Computed values

Within PET-OMAD-S (machine-learned potential), Sn3Si2 (Imm2, No. 44) is found to have a ΔH_f of 0.11 eV atom⁻¹.

Neutral antisite indium on the antimony sublattice (site 2 of 5) in In3Al3PSb5 (P3m1, No. 156) (36-atom supercell) was studied in DFT (LDA), where its calculated highest occupied to lowest unoccupied eigenvalue gap equals 0.000 eV.

Mo substituting for Ir in NbIr3 (Pm-3m) (1 in 24) was studied in r2SCAN+SOC, where its energy of substitution equals 1.04 eV.

Within hybrid DFT (HSE06), Cs4Tl2Rh2BrCl11 (P4mm, No. 99) (well-separated dopants) is found to have a calculated max. energy gap near E_F of 2.554 eV, a calculated highest occupied to lowest unoccupied eigenvalue gap of 2.554 eV and a pairwise interaction energy ΔE_int (positive = repulsive) of 0.031 eV.

Within r2SCAN+D3(BJ), a sheet of BiTeCl (P63mc) (2 layers) is found to have an average nearest-neighbor distance of 2.968 Å, a distance between the outermost atomic planes of 9.728 Å and a mean layer spacing of 6.365 Å.

Antimony incorporated on the niobium sublattice (site 1 of 2) in CoNb3S6 (P6_322, No. 182) (1 of 12 replaced) was studied in hybrid DFT (HSE06) (remark: doubtful: a missing or small moment may come from starting with too little spin, or none), where its average DOS within approximately ±0.4 eV of the Fermi level equals 0.235 states/eV per atom.

Within DFT-PBEsol, the (110) Fe5Pt2PdNi2 surface (P4/mmm, No. 123) (3.7 Å thin film) is found to have a net spin moment of 1.80 μ_B/atom.

A neutral lanthanum self-interstitial in La3SnO2 (I4/mmm, No. 139) (30-atom supercell) was studied in DFT (r2SCAN), where its average DOS within approximately ±0.4 eV of the Fermi level equals 0.434 states/eV per atom.

Within PET-OMat-S (machine-learned potential), the neutral hydrogen interstitial in CdSnS2 (P4/mmm, No. 123) (vs. pure elements, 32 atoms/cell) (remark: doubtful: it includes the strain energy of another functional's geometry) is found to have a formation energy of 1.27 eV.

Within DFT (r2SCAN), a neutral vacancy on the fluorine sublattice (site 1 of 3) in FrY2F7 (Cmmm, No. 65) (30-atom supercell) is found to have a calculated max. energy gap near E_F of 5.462 eV and a calculated highest occupied to lowest unoccupied eigenvalue gap of 1.000 eV.

AlNbO4 (P2) was studied in DFT-PBEsol, where its static dielectric constant κ equals 5.5. In experiments on AlNbO4 (C2/m), the static permittivity is 12 (ceramic, microwave frequency).

Zr4CoNi (Cmme, No. 67) was studied in EAM (force field), where its Voigt–Reuss–Hill shear modulus equals 36.49 GPa, its isotropic Young's modulus in the Voigt–Reuss–Hill (VRH) scheme equals 99.87 GPa, its highest Gamma-point phonon wavenumber of the calculated cell equals 266.4 cm^-1, its Voigt-Reuss-Hill Poisson ratio ν_VRH equals 0.368, its longitudinal wave speed c_L in a polycrystal equals 4.852 km/s and its polycrystalline transverse sound velocity equals 2.216 km/s.

Within DFT-PBEsol, cadmium incorporated on the gold sublattice in Sr2AuGe3 (Fmmm, No. 69) (1 of 4 replaced) is found to have an average DOS within approximately ±0.4 eV of the Fermi level of 0.291 states/eV per atom.

A neutral vacancy on the rhodium sublattice in Ru4Rh3 (P6_3/m, No. 176) (28-atom supercell) was studied in HSE12s, where its average DOS within approximately ±0.4 eV of the Fermi level equals 0.811 states/eV per atom.

Within vdW-DF-C09, Sb substituting for Te in Cu3NbSe3Te (R3m) (1 in 4) is found to have an energy of substitution of 1.45 eV.

Within HSE12s, a sheet of ZrSnSe4 is found to have an E_vac − E_VBM of 6.73 eV.

Within PET-OMat-S (machine-learned potential), the (110) Zr4FeCu3 surface (P4/mmm, No. 123) (6.8 Å thin film) is found to have a surface energy γ of 1.52 J/m^2.

Bismuth incorporated on the antimony sublattice (10-fold site) in Au7Sb3 (C2/m, No. 12) (doped with 16.7% bismuth) was studied in DFT (r2SCAN), where its average DOS within approximately ±0.4 eV of the Fermi level equals 0.354 states/eV per atom.

Within hybrid DFT (HSE06), germanium incorporated on the aluminum sublattice (site 2 of 3) in GaAl3N4 (P2_1, No. 4) (1 of 12 replaced) is found to have a calculated max. energy gap near E_F of 4.207 eV and a calculated highest occupied to lowest unoccupied eigenvalue gap of 0.000 eV. As measured, Al0.75Ga0.25N (alloy, wurtzite, P63mc) has a band gap of 5.25 eV (film, 300 K, deep-UV photoluminescence).

Within rev-vdW-DF2, Hf3ZrTaS6Se4 (Cm, No. 8) is found to have an average DOS within approximately ±0.4 eV of the Fermi level of 0.262 states/eV per atom and a ΔH_mix relative to Hf3Zr2S6Se4 (Cm) and Hf3Ta2S6Se4 (Cm) of 5.859 meV/atom.

the (11-20) K4BeP2 surface (R-3m, No. 166) (8.3 Å thin film) was studied in PET-MAD-S 1.6 (machine-learned potential), where its surface energy γ equals 0.39 J/m^2.

Aluminum incorporated on the indium sublattice in ScIn2Hf4N7 (C2/m, No. 12) (1 of 4 replaced) was studied in hybrid DFT (HSE06), where its energy of substitution equals -2.63 eV.

the (110) Fe4IrAl5 surface (P4/mmm, No. 123) (4.1 Å thin film) was studied in hybrid DFT (HSE06) (remark: doubtful), where its spin polarization near E_F equals 62.55 %.

Within DFT (r2SCAN), a neutral bismuth self-interstitial in PtPd9Bi2 (P4/mmm, No. 123) (24-atom supercell) (remark: doubtful: the result may have an error that comes from the set-up or the analysis) is found to have a largest displacement of a host atom of 2.510 Å.

Rhodium incorporated on the germanium sublattice in hexagonal Mn3Ge (P6_3/mmc, No. 194) (1 of 6 replaced) was studied in DFT (r2SCAN), where its average DOS within approximately ±0.4 eV of the Fermi level equals 0.688 states/eV per atom, its spin polarization near E_F equals -40.54 %, its net spin magnetic moment per cell equals 68.28 μ_B and its largest atomic spin magnetic moment equals 3.816 μ_B.

Pd13Te3 (Fd-3m, No. 227) was studied in optB88-vdW, where its average DOS within approximately ±0.4 eV of the Fermi level equals 0.609 states/eV per atom.

Within PBEsol+DMFT, Cr2Ru4BeSn (P4/mmm) is found to have a long-time d-shell moment in the paramagnet (maximum over sites) of 2.333 μ_B and a largest instantaneous d-shell magnetic moment of 2.869 μ_B.

Within DFT-PBEsol, Ca4GeTeSe4 (I4/m, No. 87) is found to have a reciprocal of the direction-averaged inverse hole effective mass of 0.174 m₀ and a ΔH_mix relative to Ca4GeSe5 (I4) and Ca4GeTe5 (I4) of 5.940 meV/atom.

A neutral vacancy on the silicon sublattice (site 3 of 5) in MoSi5C6 (P3m1, No. 156) (48-atom supercell) was studied in hybrid DFT (HSE06), where its average DOS within approximately ±0.4 eV of the Fermi level equals 0.129 states/eV per atom.

Within DFT (r2SCAN), Ti substituting for Ge in chalcopyrite ZnGeP2 (I-42d) (1 in 8) is found to have a length of lattice vector a of 5.455 Å, a lattice constant c of 10.78 Å, a ⟨d_NN⟩ (dopant site, 4-fold coordination) of 2.382 Å and a ΔV/V (per-atom volumes) of 0.718 %.

Hf3ZrSe8 (R-3m, No. 166) was studied in rev-vdW-DF2, where its c44 equals 3.65 GPa, its ΔH_mix relative to ZrSe2 (R-3m) and HfSe2 (R-3m) equals 0.451 meV/atom and its Voigt-Reuss-Hill Poisson ratio ν_VRH equals 0.286.

Within DFT-PBEsol, the (111) Cs2OsCl6 surface (Fm-3m, No. 225) (11.7 Å thin film) is found to have an average DOS within approximately ±0.2 eV of the Fermi level of 0.752 states/eV per atom, a spin polarization near E_F of -99.99 % and a largest atomic spin magnetic moment of 1.418 μ_B.